Simulation summary

SevenNet-0 (machine-learned potential) gives AsP<sub>3</sub>Nb<sub>4</sub>O<sub>16</sub> (P1, no. 1) a formation energy of -2.06 eV per atom. WC predicts that CdSb (001) (Pbca, no. 61) (17.1-Å-thick slab) has an electron affinity of 3.97 eV. DFT-PBEsol gives ordered Zr<sub>0.5</sub>Ti<sub>0.5</sub>O<sub>2</sub> (P2/c, no. 13) (remark: doubtful: it includes the strain energy of another functional's geometry) a formation energy of -3.28 eV per atom. In experiments on ZrTiO4 (orthorhombic alpha-PbO2 type, disordered, Pbcn), the formation enthalpy is -2015 kJ/mol (powder, 298 K, oxide-melt solution calorimetry with tabulated oxide enthalpies). DFT-r2SCAN predicts that BaCoO2 (P3121) has a density of states within about 0.4 eV of the Fermi level of 0.326 states/eV per atom, a spin polarisation near the Fermi level of -99.54 % and a largest spin moment on one atom of 2.282 μB. PBE+D3(BJ) predicts that the (110) surface of zinc-blende GaP (F-43m) (5.8 Å film) has a surface energy of 1.05 J/m². In the lab, the (110) surface of GaP (F-43m) shows a surface energy of 0.94 J/m² ((110) face, fracture energy, fracture experiments). DFT (LDA) gives CsCl-type RuAl (110) (16.8-Å-thick slab) a density of states within about 0.2 eV of the Fermi level of 0.869 states/eV per atom. DFT (LDA) gives Ni (111) (Fm-3m, no. 225) (8.0-Å-thick slab) (remark: doubtful: it includes the strain energy of another functional's geometry) a surface energy of 2.61 J/m². In experiments on Ni (Fm-3m), the mean surface energy is 1.9 J/m² (at high temperature, weighted wire creep). DFT-PBE predicts that the (11-20) surface of alpha-LiGaO2 (R-3m) (7.3 Å film) has an electron affinity of 3.36 eV. BLYP predicts that W<sub>Ta</sub> in C15 TaV<sub>2</sub> (substituted fraction x = 1/8) has a density of states within about 0.4 eV of the Fermi level of 1.238 states/eV per atom. HSE06@PBE predicts that InGa<sub>2</sub>Al<sub>3</sub>As<sub>6</sub> (010) (Cm, no. 8) (18.3-Å-thick slab) has an ionization energy of 5.48 eV. DFT-PBE gives a sheet of V3CrO4Br4 a mean distance to the nearest neighbour of 2.153 Å, a height between the outermost atoms of 5.408 Å, a lattice constant a of 6.790 Å, a lattice constant b of 7.689 Å, a mean distance from V to its 4 nearest neighbours of 2.039 Å and a mean distance from Cr to its 4 nearest neighbours of 2.030 Å. vdW-DF-C09 predicts that ordered GaSe<sub>0.5</sub>S<sub>0.5</sub> (P-3m1, no. 164) (remark: doubtful: it includes the strain energy of another functional's geometry) has a formation energy of -0.68 eV per atom. DFT-PBE predicts that Ti<sub>2</sub>Pd<sub>3</sub> (Cmcm, no. 63) has a lattice constant a of 14.34 Å, a lattice constant b of 4.732 Å, a lattice constant c of 4.631 Å, a density of 8.770 g/cm³, a mean distance to the nearest neighbour of 2.645 Å and a shortest distance between two atoms of 2.624 Å. In the lab, Ti2Pd3 (Cmcm) shows a = 14.33, b = 4.64, c = 4.61 Å (diffraction, on the paper's own axes). r2SCAN+D3(BJ)-ATM predicts that a sheet of InGaTe2 (P63mc) (2 layers) (remark: doubtful) has an ionization energy of 5.10 eV. DFT-PBEsol gives AgCoO2 (R-3m) a lattice constant a of 2.843 Å, a lattice constant c of 18.37 Å, a density of 7.704 g/cm³, a mean distance to the nearest neighbour of 1.950 Å and a shortest distance between two atoms of 1.894 Å. When it is measured, a = 2.873, c = 18.336 Å (3-layer polytype, powder). rev-vdW-DF2 predicts that a sheet of ordered W<sub>0.5</sub>Mo<sub>0.5</sub>Se<sub>2</sub> (C2/m, no. 12) (1-layer) has an ionization energy of 5.43 eV. DFT-PBEsol predicts that Br<sub>i</sub>[0] in KInBr<sub>2</sub> (P-3m1, no. 164) (36-atom supercell) has a theoretical widest gap near the Fermi level of 2.324 eV and a theoretical gap between filled and empty levels of 0.000 eV. DFT-PBE predicts that Co<sub>2</sub>NiSi<sub>6</sub> (100) (I4/mmm, no. 139) (5.6-Å-thick slab) (remark: doubtful: it includes the strain energy of another functional's geometry) has a surface energy of 1.61 J/m². DFT-PBE predicts that rock-salt YBi (001) (Fm-3m, no. 225) (6.3-Å-thick slab) has a mean distance to the nearest neighbour of 3.156 Å, a distance between the film's outermost nuclei of 3.608 Å and a shortest distance between two atoms of 3.156 Å. DFT-PBE gives Cs<sub>Rb</sub>[0] in CsRbSnI<sub>6</sub> (F-43m, no. 216) (relative to the pure elements, supercell of 36 atoms) (remark: doubtful: it includes the strain energy of another functional's geometry) a formation energy of -0.34 eV. DFT (LDA) predicts that a neutral O interstitial in La2Si3O9 (P63/m) (28-atom cell, from the pure elements) has a formation energy of 0.88 eV. vdW-DF-cx gives MgZn4O5 (Cm) a theoretical widest gap near the Fermi level of 1.054 eV and a theoretical gap between filled and empty levels of 1.054 eV. Experimentally, Zn0.8Mg0.2O (alloy, wurtzite, P63mc) has an optical gap of 3.75 eV (film, 300 K, nominal composition, Mg fraction 0.1725 by EDX, Tauc plot of absorption). DFT-PBE gives ZrTi<sub>2</sub>O (100) (Cmmm, no. 65) (9.3-Å-thick slab) a mean distance to the nearest neighbour of 2.139 Å, a distance between the film's outermost nuclei of 7.270 Å and a shortest distance between two atoms of 2.069 Å. DFT-PBEsol gives the (001) surface of rock-salt BaSe (Fm-3m) (13.1 Å film) a mean distance to the nearest neighbour of 3.225 Å, a distance between the film's outermost nuclei of 9.783 Å and a shortest distance between two atoms of 3.208 Å. DFT-PBEsol predicts that Zn<sub>Ni</sub> in FeCoNi (I4mm, no. 107) (20% Zn-doped) has a density of states within about 0.4 eV of the Fermi level of 1.127 states/eV per atom, a spin polarisation near the Fermi level of -48.41 %, a net spin moment of the cell of 22.23 μB and a largest spin moment on one atom of 2.437 μB. DFT-r2SCAN predicts that PdNiGeSi (100) (Pmn2<sub>1</sub>, no. 31) (7.0-Å-thick slab) has a density of states within about 0.2 eV of the Fermi level of 0.366 states/eV per atom. DFT-PBE predicts that a neutral Ga vacancy (site 3 of 3) in GaAlN2 (P3m1) (48-atom cell) has a net spin moment of the cell of 3 μB and a largest spin moment on one atom of 0.466 μB. DFT-PBEsol gives wurtzite GaSb (11-20) (P6<sub>3</sub>mc, no. 186) (4.3-Å-thick slab) a surface energy of 0.45 J/m². DFT-PBE gives a (110) film of Mo (film thickness ~9 Å) a density of states within about 0.2 eV of the Fermi level of 0.980 states/eV per atom. DFT-PBE gives Na2Au2PbGe (Cm) a density of states within about 0.2 eV of the Fermi level of 0.281 states/eV per atom, a shear modulus (Hill average) of 15.26 GPa and a Young's modulus (Hill average) of 40.82 GPa. DFT (LDA) predicts that W2Si3Ge (Amm2) has a density of states within about 0.4 eV of the Fermi level of 0.157 states/eV per atom. DFT-PBEsol predicts that the (110) surface plane of osbornite (TiN) (8.9-Å-thick slab) has a mean distance to the nearest neighbour of 2.034 Å, a distance between the film's outermost nuclei of 7.386 Å and a shortest distance between two atoms of 1.978 Å.